[PBEsol] monoclinic Zn₃Mg₃S₂Se₄ (Cm): volume per atom = 23 Å^3/atom
[HSE06] orthorhombic Co₂Fe₃Ni₂ (Imm2): net spin moment = 2.0 Bohr magnetons per atom
[optB88-vdW] trigonal TaVSiC₃ (P3m1), uniaxial strain ∥ [11̄00]: +0.5%: electronic density of states near the Fermi level (within about 0.2 eV) = 0.471 states/eV per atom
[HSE06] tetragonal SnCuCo (I4mm), 8 GPa (remark: doubtful): volume per atom = 15 Å^3/atom
[HSE12s] hexagonal ordered Mg₀.₈₇₅Zn₀.₁₂₅ (P6̄m2), uniaxial strain ∥ [11̄00]: -1%: theoretical energy band gap = 0.0 eV
[HLE17] rhombohedral Ga₂MgGeO₆ (R3), at the lattice parameters of MgGa₂SnO₆: m_e* = 0.28 m₀
[PBEsol] monoclinic In₂Cu₂Au₇ (C2/m): electronic density of states near the Fermi level (within about 0.4 eV) = 0.276 states/eV per atom
[r²SCAN] tetragonal PdZrGe₂ (P4/nmm): volume per atom = 17 Å^3/atom
[HSE06] tetragonal CuAlCo₅ (I4mm), biaxial ε_∥ = -0.8%, (001) plane (remark: doubtful: the run may have ended in a false, metastable or unconverged electronic or spin state): net spin moment = 1.3 Bohr magnetons per atom
[r2SCAN+rVV10] monoclinic Mo₈Cr₂Ta (C2/m): heat of formation = 0.1 eV/atom
[rev-vdW-DF2] monoclinic PtTiZr₂Se₈ (P2/m), 3 GPa: volume per atom = 22 Å^3/atom
[HSE06] orthorhombic Cd₅MgS₆ (C222): theoretical energy band gap = 2.5 eV
[r²SCAN] Nb3Ru6AlNi2 (Immm): ρ = 10.08 g/cm3, ⟨d_NN⟩ = 2.611 Å, unit cell dimension a = 4.294 Å, cell length b = 6.114 Å, lattice parameter c = 12.92 Å, mean distance d_avg of the 8 nearest atoms from the Ni site = 2.658 Å
[r²SCAN] orthorhombic ordered Sc₀.₂Al₀.₈N (Immm), biaxial ε_∥ = -2.4%, (001) plane: theoretical energy band gap = 2.0 eV; vs experimental value: Sc0.2Al0.8N (wurtzite, P63mc): band gap = 5.4 eV (film, optical absorption)
[optB88-vdW] TaSe2 (R-3m), -1.6% biaxial strain in the (0001) plane: electronic density of states near the Fermi level (within about 0.2 eV) = 0.534 states/eV per atom, average Fermi velocity = 5.119 10⁵ m/s
[MGGAC] rhombohedral CuLi₄Cl₅ (R3m): directional harmonic mean hole mass ⟨1/m_h*⟩⁻¹ = 2.241 m₀
[HSE06] triclinic Cd₂SnCaO₄ (P1): theoretical energy band gap = 2.5 eV
[LDA] tetragonal Ge₂ZrSnO₆ (P4/mmm): heat of formation = -1.8 eV/atom
[PBEsol] monoclinic InCuCoSb (P2/m): volume per atom = 17 Å^3/atom
[PET-OMat-S (machine-learned potential)] hexagonal AgCaSb (P6̄m2): volume per atom = 26 Å^3/atom; vs experimental value: AgCaSb (Pnma): volume = 24.75 Å³/atom (diffraction)
[HSE06] U2Zr (P6/mmm): theoretical energy band gap = 0.0 eV
[mBJ] hexagonal SrHOCl (P6₃mc), biaxially strained by +2.25% in the (112̄0) plane, cell otherwise fixed: theoretical lowest direct bandgap = 7.532 eV
[HSE06+D3] rhombohedral ScSiSe₃ (R3̄), biaxially strained by +4.5% in the (0001) plane, cell otherwise fixed: theoretical lowest direct bandgap = 2.279 eV, energy difference ΔE with respect to the unstrained lattice = 36.10 meV atom⁻¹, average in-plane stress (tensile positive) = 4.852 GPa
[r²SCAN] Ru2CoPt4Ag (P4/mmm): volume per atom = 15 Å^3/atom